First-principles data

Compound  Symmetry  Case  observed  Functional  Remark  Result
K1 P1 Zn1  P-6m2  -  -  PBEsol on HSE06 bands+SOC  -  isotropic average of the electron mobility at room temperature 244.9 cm2/V·s; basal-plane electron mobility at room temperature 287.5 cm2/V·s; electron mobility parallel to c at room temperature 159.8 cm2/V·s; directionally averaged hole mobility at room temperature 51.84 cm2/V·s; 300 K ab-plane hole mobility μh 75.57 cm2/V·s; c-axis hole mobility at room temperature 4.366 cm2/V·s
Al2 C2 Mo1 Ti3  P3m1  -  -  GGA-PBEsol  -  bulk modulus B 161 GPa
As4 Se3  R-3m  at 4.5 GPa  -  rVV10  -  lowest optical phonon frequency at Γ (imaginary shown as negative) 44.59 cm⁻¹
Ca1 Ge1 O5 Zr1  C2/c  +0.8% biaxial strain in the (001) plane  -  GGA-PBEsol  -  volume 13.4 Å³/atom
SnSi5  I-4m2  -  -  PET-OMAD-S (machine-learned potential)  -  E_form 0.08 eV/atom
Sb1 Sc1 Se3  P2_1/m  -  -  GGA-PBEsol  -  volume 26.5 Å³/atom
SrCaS2  P4/mmm  +3% biaxial strain in the (001) plane, other dimensions held  -  r²SCAN  -  calculated energy gap 2.92 eV
B19 TiNi  Pmma  -  TiNi (P21/m): volume = 13.73 Å³/atom (diffraction)  EAM (force field)  doubtful: it relaxed to a cell whose proportions differ from the given one's by over 8%  volume 14.1 Å³/atom
Ba4 S1 Se3  Pmmm  -  -  HSE  -  calculated direct gap Eg,dir 2.872 eV
Bi2 Ga4 Se1 Sn1  I-42m  -  -  DFT-LDA  -  volume 28.1 Å³/atom
chalcopyrite CuAlSe2  I-42d  +1.5% uniaxial strain along [110]  unstrained CuAlSe2 (chalcopyrite, I-42d): band gap = 2.71 eV  HSE  -  calculated direct gap Eg,dir 2.244 eV; strain energy 1.200 meV per atom; σ_uniaxial (tensile > 0) 1.159 GPa
Cu2 O4 Sr1  I4_1/a  -  -  AM05  -  volume 12.0 Å³/atom
Fe1 O2 Se4 V1 Y2  C2/m  -  -  AM05  doubtful: it includes the strain energy of another functional's geometry  excess enthalpy over a mechanical mixture of C2/m YVOSe2 and C2/m YFeOSe2 -35.06 meV per atom
Al2 In1 N3  P-3m1  +3% uniaxial strain along [1-100], other dimensions held  -  rMS-RPBEl  -  calculated energy gap 2.34 eV
palmierite-type Ba3Nb2O8  R-3m  -0.8% biaxial strain in the (0001) plane  unstrained Ba3Nb2O8 (R-3m): volume = 17.29 Å³/atom (diffraction)  GGA-PBEsol  -  volume 16.8 Å³/atom
1T-SnSe2  P-3m1  -  formation enthalpy = -124.7 kJ/mol (298 K)  DFT-LDA  -  E_form -0.32 eV/atom